First-principles data

With HSE06, we obtain for Y2PuN3 (#12) a theoretical electronic band gap of 0.00 eV.
Calculations on AgAs2 (P21/c) with r2SCAN yield a theoretical electronic band gap of 0.56 eV.
With r2SCAN, we obtain for L10 FeNi a theoretical electronic band gap of 0.00 eV.
Calculations on K3Ba2UO6 (#12) with HSE06 yield a theoretical electronic band gap of 3.51 eV.
With HSE06, we obtain for KTlPb2Br6 (#146) a theoretical electronic band gap of 3.26 eV.
With HSE06, we obtain for Li2SbSe3 (#12) a theoretical electronic band gap of 0.00 eV.
Calculations on RbVOF4 (#14) with HSE06 yield a theoretical electronic band gap of 5.44 eV.
Calculations on C6H5O3PSn (#9) with HSE06 yield a theoretical electronic band gap of 4.58 eV.
Calculations on Hf3Ti2As3 (#193) with r2SCAN yield a theoretical electronic band gap of 0.00 eV.
With HSE06, we obtain for NaBiVCl6 (#163) a theoretical electronic band gap of 3.09 eV.
Calculations on SrCaZnSbP (#36) with HSE06 yield a theoretical electronic band gap of 0.65 eV.
Calculations on CuGeS3 (#11) with HSE06 yield a theoretical electronic band gap of 0.00 eV.
With HSE06, we obtain for Eu4AmO(BO3)3 (#8) a theoretical electronic band gap of 0.42 eV.
Calculations on Rb2CdNpO6 (Fm-3m) with HSE06 yield a theoretical electronic band gap of 0.00 eV.
Calculations on MgThSe3 (#63) with HSE06 yield a theoretical electronic band gap of 1.51 eV.
With HSE06, we obtain for C4H8CaO10P2 (P2/c) a theoretical electronic band gap of 6.96 eV.
With HSE06, we obtain for LiMgPdF6 (#102) a theoretical electronic band gap of 2.42 eV.
With HSE06, we obtain for Ni3PaO6 (R3) a theoretical electronic band gap of 1.49 eV.
Calculations on Mg5ZnO6 (#12) with GW (G₀W₀@r²SCAN) yield a theoretical electronic band gap of 6.73 eV.
With HSE06, we obtain for CaN2Cl2 (#12) a theoretical electronic band gap of 7.21 eV.
Calculations on MgMnGe2O6 (#15) with r²SCAN+U yield a theoretical electronic band gap of 1.80 eV.
Calculations on Ag2Hg2I3 (#12) with r²SCAN+rVV10 yield a theoretical electronic band gap of 0.00 eV.
Calculations on ZnInON (Pca21) with HSE06 yield a theoretical electronic band gap of 1.34 eV.
Calculations on Zr2CuAuGa2 (#156) with HSE06 yield a theoretical electronic band gap of 0.00 eV.
With HSE06, we obtain for C12H32Se2Si4 (#2) a theoretical electronic band gap of 4.52 eV.
With r2SCAN, we obtain for CaAg4P2 (#166) a theoretical electronic band gap of 0.00 eV.
Calculations on NiCu6 (#166) with r2SCAN yield a theoretical electronic band gap of 0.00 eV.
Calculations on BaCm2Si3O10 (#11) with r2SCAN yield a theoretical electronic band gap of 4.14 eV.
In the lab, Al2SiO5 (Pnma) shows a band gap of 9.1 eV (single crystal, XPS valence edge plus core-level electron energy loss onset). Calculations on sillimanite (Al2SiO5) with HSE06 yield a theoretical electronic band gap of 7.07 eV.
With HSE06, we obtain for Rb8At3Br4 (#12) a theoretical electronic band gap of 0.00 eV.
Calculations on La2Nb3O8S2 (Pnnm) with HSE06 yield a theoretical electronic band gap of 1.53 eV.
Calculations on ZnBeTe2 (#26) with r²SCAN+rVV10 yield a theoretical electronic band gap of 1.97 eV.